Calculated properties

Li3Co4O4F3 in I4/mmm, #139, +2% equibiaxial strain in (001) by DFT-PBE → calculated bandgap 0.00 eV
HfTeO4 in Cmmm, #65 by DFT-PBE → Hill shear modulus 73.36 GPa, Young's modulus (Voigt–Reuss–Hill average) 192.8 GPa, ν (Hill average) 0.314, polycrystalline longitudinal sound velocity 6.010 km/s, transverse elastic wave velocity in the polycrystal 3.131 km/s
HfTi2V2N5 in R-3m, #166 by DFT-PBEsol → calculated bandgap 0.00 eV
InGa5Sb6 in Cm, #8 by DFT-PBEsol → average volume per atom 29.5 Å^3/atom
CuZr in Cm, #8, +1.5% equibiaxial strain in (010) by DFT-PBE → unit cell dimension a 6.638 Å, cell length b 8.154 Å, lattice parameter c 5.440 Å, theoretical density 7.199 g cm⁻³, mean NN distance 2.646 Å, shortest center-to-vertex distance in the Cu coordination polyhedron 2.551 Å; vs experiment: unstrained CuZr (amorphous): density = 7.3 g/cm³
CuTe, isolated sheet, biaxial strain ε_∥ = +1.5% by DFT-PBEsol → WF 4.54 eV
Mo2SSeTe2 in P-6m2, P-6m2 order with 0% unlike pairs by r2SCAN+rVV10 → total energy with respect to the P3m1-ordered phase 2.732 meV per atom
ReO3-type FeF3 in Pm-3m, #221, +0.8% equibiaxial strain in (001) by DFT-PBEsol → average volume per atom 14.6 Å^3/atom; vs experiment: unstrained FeF3 (R-3c): volume = 12.98 Å³/atom (diffraction)
ZrTa3Si4 in Pm, #6 by DFT (LDA) → E_form -0.61 eV atom⁻¹
wurtzite CdTe, uniaxial strain ε = +0.5% along [1-100] by DFT-PBE → ΔE vs. the undeformed cell 0.108 meV per atom, longitudinal stress in uniaxial tension (+) or compression (−) 0.190 GPa
MgAl3B8 in Pmmm by DFT-PBEsol → lowest optical-branch frequency at the BZ center (negative for an imaginary mode) 223.8 cm-1
NaCrS2 in R-3m, #166, at the lattice parameters of NaCrSe2 by DFT-PBE → magnetic moment per atom 0.75 μ_B/atom
GeO2 in Ima2, #46 by DFT-PBE → electron effective mass m* 0.62 mₑ
FePtNi2 in P4mm, #99 by EAM (force field) (remark: without LO-TO splitting) → highest phonon wavenumber at q = 0 (without LO–TO splitting) 296 cm-1
Cd3ZnS4 in P3m1, #156, +1.2% equibiaxial strain in (0001) by DFT-PBE → m_h* (harmonic average over directions) 0.345 mₑ, ΔE vs. the undeformed cell 2.114 meV per atom, mean biaxial stress (tension positive) 1.061 GPa
InSe, sheet by DFT-PBE → calculated smallest valence-to-conduction band gap at the same k-point 1.437 eV